monoclinic Li2MnI5 (Cm) was studied in DFT-r2SCAN, where its lattice constant a equals 11.34 Å, its lattice constant b equals 9.213 Å and its lattice constant c equals 6.825 Å.

a trigonal LiCeCu2P2(11-20) slab (P-3m1) (5.9 Å thin film) was studied in DFT-PBEsol, where its work function equals 3.65 eV.

Within DFT-r2SCAN, orthorhombic LaYPt4Ni6 (Immm) is found to have a bulk modulus of 166 GPa.

Within MS0, a rhombohedral PbSnPo2(11-20) slab (R-3m) (9.2 Å thin film) (remark: doubtful: it includes the strain energy of another functional's geometry) is found to have a surface energy of 0.28 J/m2.

Within HISS, a monoclinic Fe2Ir(110) slab (C2/m) (10.5 Å thin film) (remark: doubtful: it includes the strain energy of another functional's geometry) is found to have a surface energy of 2.28 J/m2.

Within DFT-HSE06, a neutral O vacancy defect (next to 1 Ca and 1 Sn) in cubic Ba4CaSn3O12 (Im-3m) (40-atom supercell, elemental reference states) (remark: doubtful: it includes the strain energy of another functional's geometry) is found to have a formation energy of -1.88 eV.

Within DFT-r2SCAN, a neutral C interstitial in cubic Cu7BiO12 (Im-3) (40-atom supercell) is found to have a density of states within about 0.4 eV of the Fermi level of 0.360 states/eV per atom.

Within DFT-PBEsol, a Sc-on-Yb substitution in trigonal YbNiAl (P31m) (substituted fraction x = 1/9) (remark: doubtful) is found to have a lattice constant a of 6.626 Å and a lattice constant c of 4.009 Å.

Within WC, a tetragonal Ti2NbCN2(110) slab (I4mm) (6.4 Å thin film) (remark: doubtful) is found to have a density of states within about 0.2 eV of the Fermi level of 0.394 states/eV per atom.

Within DFT-r2SCAN, Pt substituting for Ge in Mg2GeO4 (Fd-3m) (1 in 8) is found to have a lattice constant a of 8.292 Å, a mean distance from the doped site to its 4 nearest neighbours of 1.981 Å and a change in volume per atom of 1.593 %.

Within DFT-PBEsol, layered LiCrO2 (R-3m) (remark: not the ground state) is found to have a largest spin moment on one atom of 2.394 μB. In the lab, it shows an ordered moment of 2.68 μB (for Cr, give or take 0.13).

Within DFT-PBEsol, tetragonal CrPd8 (I4/mmm) (remark: not the ground state) is found to have a density of states within about 0.2 eV of the Fermi level of 1.619 states/eV per atom, a spin polarisation near the Fermi level of 39.22 %, a shear modulus (Hill average) of 64.94 GPa, a Young's modulus (Hill average) of 175.6 GPa, an elastic constant C11 of 302.3 GPa and an elastic constant C12 of 121.2 GPa.